First-principles data

Na substituting for Zr in AlB2-type ZrB2 (space group P6/mmm) (12.5% Na) was studied in r2SCAN meta-GGA, where its mean density of states in a window of roughly ±0.4 eV centred on EF equals 0.139 states/eV per atom. F_O (site 2 of 4) in WTi2IrO8 (space group Cmm2, orthorhombic) (dopant: F, 6.25%) was studied in HISS, where its mean density of states in a window of roughly ±0.4 eV centred on EF equals 0.101 states/eV per atom. Tl_In (site 1 of 2) in Ti2In5 (space group P4/mbm, tetragonal) (1-in-20 replacement) was studied in r2SCAN-L, where its mean density of states in a window of roughly ±0.4 eV centred on EF equals 0.679 states/eV per atom. Experimentally, Ni3Fe (Pm-3m) has an ordered moment of 2.75 μB (for Fe, neutron diffraction). Within HSE12s, L12 Ni3Fe (remark: doubtful: the run may have ended in a false, metastable or unconverged electronic or spin state) is found to have a mean density of states in a window of roughly ±0.4 eV centred on EF of 0.174 states/eV per atom, a spin polarization near the Fermi level of 27.02 % and a largest local magnetic moment (spin contribution) of 3.673 μB. Within r2SCAN+D3(BJ), Mg2TiRh4In (space group P4/mmm, tetragonal) is found to have a mean density of states in a window of roughly ±0.4 eV centred on EF of 0.258 states/eV per atom. Within HSE06 hybrid DFT, O_N (site 2 of 4) in NbW4CN4 (space group P3m1, trigonal) (1-in-16 replacement) is found to have a mean density of states in a window of roughly ±0.4 eV centred on EF of 0.236 states/eV per atom. Within HSE06 hybrid DFT, Mn_Nb in CuAu-type NbIr (1-in-16 replacement) is found to have a mean density of states in a window of roughly ±0.4 eV centred on EF of 0.518 states/eV per atom. Within r2SCAN+rVV10, SnPtSe4 (space group P-3m1) is found to have a mean density of states in a window of roughly ±0.4 eV centred on EF of 0.153 states/eV per atom. Within DFT (PBEsol), V_In^{0} in ScZr2InN (space group P4/mmm, tetragonal) (calculated in a cell of 30 atoms) is found to have a mean density of states in a window of roughly ±0.4 eV centred on EF of 0.624 states/eV per atom. Mn2Co3Ga (space group P-3m1) was studied in r2SCAN meta-GGA, where its mean density of states in a window of roughly ±0.4 eV centred on EF equals 0.802 states/eV per atom, its spin polarization near the Fermi level equals 24.65 % and its largest local magnetic moment (spin contribution) equals 3.087 μB. Within optPBE-vdW, V_Ga^{0} in MgLaNi2Ga2 (space group P-3m1, trigonal) (calculated in a cell of 24 atoms) is found to have a mean density of states in a window of roughly ±0.4 eV centred on EF of 0.659 states/eV per atom. Within HSE06 hybrid DFT, V_Pd^{0} in PdZn3 (space group I4/mmm, tetragonal) (calculated in a cell of 36 atoms) is found to have a mean density of states in a window of roughly ±0.4 eV centred on EF of 0.203 states/eV per atom.